DFT results

Q: What does HSE12s give for ordered Mg0.2Zn0.8Se0.6Te0.4 (space group Cm, No. 8) (-2% biaxial strain in the (001) plane)?
A: The computed smallest direct gap is 2.315 eV.

Task: estimate the GGA-PBEsol result for Ba4As2HBr (space group R-3m, No. 166) (-1.5% biaxial strain in the (0001) plane).
Answer: computed smallest direct gap 1.104 eV

Q: What does HSE give for Sr2Cu2CdO2Se2 (space group I4/mmm, No. 139)?
A: The computed smallest direct gap is 1.841 eV, the mh* (harmonic average over directions) is 0.572 m₀, the Voigt–Reuss–Hill shear modulus is 33.58 GPa, the Young's modulus E in the Hill approximation is 87.07 GPa, the elastic constant C11 is 157.9 GPa and the elastic constant C12 is 64.82 GPa.

Q: What does LC-ωPBE give for ZnAlSbTe (space group R3m, No. 160) (+2% uniaxial strain along [1-100], other dimensions held)?
A: The computed smallest direct gap is 6.222 eV.

Q: What does r²SCAN give for Al3B2As5 (space group R3m, No. 160)?
A: The computed smallest direct gap is 0.751 eV.

Task: estimate the r²SCAN result for antifluorite lithium oxide (+3% uniaxial strain along [111]).
Answer: computed smallest direct gap 5.908 eV

Task: estimate the HISS+SOC result for Cs2AgAs (space group Cmcm) (+4.5% biaxial strain in the (001) plane).
Answer: computed smallest direct gap 1.801 eV

Task: estimate the evGW0@PBEsol result for hafnium zirconium tin sulfide (HfZrSnS6) (space group Cm, No. 8) (+2% biaxial strain in the (001) plane, other dimensions held).
Answer: computed smallest direct gap 2.071 eV

Task: estimate the r2SCAN+rVV10 result for thortveitite-type Sc2Ge2O7 (space group C2/m).
Answer: computed smallest direct gap 5.108 eV

Measurements on BaO (NaCl type, Fm-3m) find a smallest direct gap of 3.98 eV (single crystal, 2 K, direct gap at X point).
Task: estimate the GGA-PBEsol result for NiAs-type barium oxide.
Answer: computed smallest direct gap 2.441 eV

Q: What does HSE give for MgTiF6 (space group Fm-3m)?
A: The computed smallest direct gap is 6.867 eV.

Task: estimate the HSE result for magnesium lead sulfide (Mg2Pb3S5) (space group R-3m, No. 166) (+2% uniaxial strain along [1-100]).
Answer: computed smallest direct gap 1.341 eV, energy difference ΔE with respect to the unstrained lattice 1.931 meV per atom and axial stress under uniaxial loading (tensile positive) 1.342 GPa

Q: What does HSE give for hexagonal perovskite barium nickelate (+2% biaxial strain in the (0001) plane)?
A: The computed smallest direct gap is 3.220 eV.

Q: What does HISS give for ordered CdSe0.4Te0.6 (space group R3m, No. 160)?
A: The computed smallest direct gap is 1.370 eV.

Task: estimate the GW (G0W0@r2SCAN) result for titanium platinum silicide (TiPtSi) (space group F-43m, No. 216) (-0.5% biaxial strain in the (001) plane).
Answer: computed smallest direct gap 2.351 eV

Q: What does N12-SX give for ordered Mg0.4Cd0.6S0.8Se0.2 (space group R3m, No. 160)?
A: The computed smallest direct gap is 2.278 eV.

Q: What does PBEsol+D3(BJ) give for magnesium sulfide (MgS2) (space group Pa-3, No. 205) (-2% biaxial strain in the (001) plane)?
A: The computed smallest direct gap is 2.441 eV.

Measurements on BeO (wurtzite, P63mc) find a band gap of 10.6 eV.
Q: What does evGW0@PBEsol give for zinc-blende beryllium oxide?
A: The computed smallest direct gap is 10.66 eV.

Q: What does vdW-DF-cx give for MgGa2Se2Te2 (space group C2, No. 5) (+2% biaxial strain in the (100) plane, other dimensions held)?
A: The computed smallest direct gap is 1.341 eV.

Task: estimate the HSE result for Pb2HgZn3O6 (space group P3m1).
Answer: computed smallest direct gap 1.352 eV and mh* (harmonic average over directions) 2.528 m₀

Experimentally, In0.5Ga0.5N (alloy, wurtzite, P63mc) has a band gap of 1.75 eV (film, 295 K, optical absorption).
Task: estimate the B1WC result for ordered In0.5Ga0.5N (space group P3m1, No. 156) (at 6 GPa).
Answer: computed smallest direct gap 1.601 eV

Q: What does LDA give for strontium calcium gold phosphide (SrCaAuP) (space group F-43m, No. 216)?
A: The computed smallest direct gap is 0.743 eV.

Measurements on unstrained ZnTe (F-43m) find a band gap of 2.2 eV (approximate).
Q: What does evGW0@r2SCAN give for zinc telluride (ZnTe) (space group P6422, No. 181) (-2.4% uniaxial strain along [1-100])?
A: The computed smallest direct gap is 1.671 eV.

Task: estimate the HSE result for scandium gallium aluminum nitride (ScGa3Al2N6) (space group P-4m2, No. 115).
Answer: computed smallest direct gap 3.794 eV